DFT results

AlB3N4 [Pmm2], at 4 GPa / PBE+D3(BJ) / computed Eg 1.9 eV
In2GaBi3 [C222], +1.6% biaxial strain in the (100) plane, other dimensions held / DFT-PBEsol (remark: doubtful) / energy relative to the unstrained structure 4.223 meV per atom
Fe [I4/mmm], +0.8% biaxial strain in the (001) plane / MACE-MPA-0 (machine-learned potential) (remark: doubtful) / energy relative to the unstrained structure 0.368 meV per atom / average in-plane stress (tensile positive) 0.642 GPa
gamma-Ni, -0.75% uniaxial strain along [110] / RPBE / V/N 11 Å3/atom [observed: unstrained Ni (Fm-3m): volume = 10.94 Å³/atom (diffraction)]
CrHI [P63/mmc] / DFT-PBE / V/N 23 Å3/atom
hcp Zn [P63/mmc], +2.25% biaxial strain in the (11-20) plane, other dimensions held / DFT-PBEsol / frequency of the lowest Γ-point optical mode (negative values denote imaginary frequencies) 65.47 cm⁻¹
HfSi2O6 [C222] / DFT-PBE / conduction-band effective mass 0.58 m0
beta′-AgZn / DFT-PBE / V/N 16 Å3/atom [observed: volume = 15.72 Å³/atom (diffraction)]
wurtzite AlAs [P63mc], on the lattice of GaAs / GFN1-xTB (tight binding) / compression modulus 33 GPa [observed: unstrained AlAs (zincblende, F-43m): bulk modulus = 74.4 GPa]
LiNO3 [R-3c] / DFT (LDA) / computed Eg 3.0 eV
Mn [Im-3m] / RPBE (remark: not the ground state; doubtful: the cell isn't fully relaxed) / C44 146.0 GPa / max. atomic spin moment ms 0.000 Bohr magnetons / ν (Hill average) 0.408 [observed: Mn (I-43m): Poisson's ratio = 0.24 (polycrystal, derived from measured elastic moduli); Mn (α, I-43m): ordered moment = 0.5 μB (for Mn, neutron diffraction)]
Zr4WC5 [R-3m], +2.4% uniaxial strain along [0001], other dimensions held / DFT-PBEsol / average nearest-neighbor distance 2.299 angstrom / shortest W nearest-neighbour distance 2.228 angstrom / d_max from W to its first coordination shell 2.228 angstrom